DFT results

compound	space group	case	theory	remark	theoretical band gap Eg [eV]	experimental value
InAs	-	on the r2SCAN+rVV10 structure	DD-RSH-CAM	without spin–orbit coupling, which may invert its bands	0.47	band gap 0.36 eV (cubic, 300 K)
SrCrO4	P21/c	-	GGA-PBEsol	-	2.79	band gap 2.44 eV (powder, UV-visible diffuse reflectance)
PbVO₂(SeO₃)F	Pbca, #61	on the r2SCAN structure	DD-RSH-CAM with spin-orbit coupling	-	5.28	PbVO2(SeO3)F (orthorhombic): band gap 2.69 eV
Sr2InNbO6	P21/c	-	revPBE+D3	-	3.64	-
BaZnOS	Cmcm	on the r2SCAN structure	PBE0	-	4.12	band gap 3.9 eV (powder, diffuse reflectance)
Ni₃TeO₆	R3, #146	-	GGA-PBEsol	-	0.21	optical gap 2.6 eV (roughly, the onset of strong interband transitions, at 4.2 and 300 K, from optical transmittance, on a single crystal)
BaGa₂Si₂O₈	C2/c, #15	-	HSE06+D3	-	6.08	-
vacancy-ordered double perovskite Cs₂TeBr₆	-	on the r2SCAN+rVV10 structure	B3LYP	-	2.91	optical gap 1.9 eV (powder, absorption edge)
CsInTe₂	C2/c, #15	on the r2SCAN+rVV10 structure	HSE06 hybrid DFT	-	2.29	CsInTe2 (I4/mcm): band gap 2.16 eV
Cd12Ge17B8O58	P-4	-	BEEF-vdW	-	1.98	Cd12Ge17B8O58 (phase not stated): band gap 4.27 eV (powder)
hercynite (FeAl₂O₄)	-	-	revPBE+D3	D3 may have made this false	0.00	-
bixbyite Sc₂O₃	-	on the r2SCAN structure	B3LYP	-	5.96	band gap 6.0 eV (approximate)
K₂Mg(CO₃)₂	R-3m, #166	-	revPBE	-	4.18	-
Rb₃Nb₂AsSe₁₁	Cc, #9	on the r2SCAN+rVV10 structure	HISS	-	2.24	-
trirutile CoTa₂O₆	-	-	PBE0	-	4.74	optical gap 3.22 eV (taking the gap as direct, at an unstated temperature, by diffuse reflectance, on a powder)
alpha-Cs₃Sb₂Cl₉	P321, #150	on the r2SCAN+rVV10 structure	LC-ωPBE	-	7.26	optical gap 2.86 eV (single crystal, 295 K, UV-vis absorption edge)